In experiments on Sr2FeO4 (I4/mmm), the ordered moment is 2.65 μB (for Fe, 1.8 K, neutron powder diffraction).
Task: estimate the DFT (r2SCAN) result for Ruddlesden-Popper Sr2FeO4.
Answer: site moments (Fe) 3.14 μB

Q: What does r2SCAN+U give for monoclinic SrFeTeO6 [C2, monoclinic]?
A: The site moments (Fe) is 3.40 μB.

Measurements on MnSe2 (cubic, Pa-3) find an ordered moment of 5 μB (for Mn, 4.2 K).
Task: estimate the r2SCAN+rVV10 result for rhombohedral MnSe2 [R-3m, rhombohedral].
Answer: site moments (Mn) 3.27 μB and site moments (Se) -0.16 μB

Measurements on MnNiSb (F-43m) find an ordered moment of 3.79 μB (for Mn, at 15 K, by polarised neutron scattering) and an ordered moment of 0.19 μB (for Ni, at 15 K, by polarised neutron scattering).
Task: estimate the DFT (r2SCAN) result for C1b MnNiSb.
Answer: site moments (Mn) 3.88 μB, site moments (Ni) 0.18 μB and site moments (Sb) -0.06 μB

In experiments on MnAlGe (P4/nmm), the ordered moment is 1.7 μB (Cu2Sb type, for Mn, M(I) site).
Task: estimate the DFT (r2SCAN) result for Cu2Sb-type MnAlGe [P4/nmm, tetragonal].
Answer: site moments (Mn) 2.56 μB, site moments (Al) -0.06 μB and site moments (Ge) -0.09 μB

Q: What does r2SCAN+rVV10 give for monoclinic YCmCl6 [C2, monoclinic]?
A: The site moments (Cm) is 6.67 μB.

Q: What does r2SCAN+rVV10 give for monoclinic Sr6NiRh [C2/m, monoclinic]?
A: The site moments (Ni) is -0.09 μB and the site moments (Rh) is 0.06 μB.

Q: What does r2SCAN+rVV10 give for Sr6ZnN [C2/m]?
A: The site moments (N) is 0.04 μB.